DFT results

At the r2SCAN+SOC level, MoHf2 in I4/mmm shows a mean atomic volume of 19.8 Å3/atom.
At the PBEsol+D3(BJ) level, Al3GaP2Bi2 in C2 shows a mean atomic volume of 24.7 Å3/atom.
According to HSE06+D3, AsSeCl in P3m1 (+1.5% biaxial strain in the (0001) plane) has a mean atomic volume of 24.8 Å3/atom.
According to r²SCAN, Ag2V2C in R-3m has a mean atomic volume of 13.5 Å3/atom.
At the r²SCAN level, GaCuCl4 in I-4 shows a mean atomic volume of 25.2 Å3/atom. Experimentally, GaCuCl4 (P-42c) has a volume of 24.90 Å³/atom (288 K, diffraction).
According to r2SCAN+D4, IBrCl2 in P-1 has a mean atomic volume of 32.0 Å3/atom.
According to TM, TiSi2C3 in P3m1 (-1% uniaxial strain along [0001]) has a mean atomic volume of 11.1 Å3/atom.
According to PBEsol, ScY2 in Cmcm has a mean atomic volume of 28.6 Å3/atom.
At the HSE06 level, TiTaC in R3m shows a mean atomic volume of 13.4 Å3/atom.
According to PBEsol, ZrTiTa2Nb4Ge4 in I4mm has a mean atomic volume of 17.0 Å3/atom.
According to HSE06, YLaCN2O2 in P3m1 (at 20 GPa) has a mean atomic volume of 13.4 Å3/atom.
According to TPSS, Na2Mg2PSb in P4mm has a mean atomic volume of 24.7 Å3/atom.
At the BLYP+D3(BJ) level, Al4InP5 in R3m (+1% biaxial strain in the (0001) plane) shows a mean atomic volume of 21.9 Å3/atom.
At the r²SCAN level, PtAgNaH6 in P312 shows a mean atomic volume of 11.4 Å3/atom.
According to PBEsol, Ti3Sn in Pm-3m (+0.5% uniaxial strain along [111]) has a mean atomic volume of 17.4 Å3/atom.
According to MACE-MPA-0+D3(BJ) (machine-learned potential), BeCd3Te4 in P-43m has a mean atomic volume of 31.4 Å3/atom.
According to AM05, InScY2N4 in I4/mmm (at 9 GPa) has a mean atomic volume of 12.7 Å3/atom.
According to SevenNet-0 (machine-learned potential), AlGa4N4As in I-4m2 (remark: doubtful: it relaxed to a cell whose proportions differ from the given one's by over 8%) has a mean atomic volume of 13.5 Å3/atom.
At the GFN1-xTB (tight binding) level, Si2GeSn in R3m (+1.6% biaxial strain in the (0001) plane) shows a mean atomic volume of 25.1 Å3/atom.
At the TM level, VMoHfN3 in Imm2 shows a mean atomic volume of 10.2 Å3/atom.
According to MACE-MPA-0 (machine-learned potential), ZnCo4Hf3 in R-3m has a mean atomic volume of 14.6 Å3/atom.
According to r²SCAN, Ti2PbO5 in Pmmn has a mean atomic volume of 13.7 Å3/atom.
At the PBEsol level, In2Ba3As4 in C2/m shows a mean atomic volume of 30.2 Å3/atom.
According to MS-B86bl, AlZnAsS in R3m (-1.2% biaxial strain in the (0001) plane) has a mean atomic volume of 21.4 Å3/atom.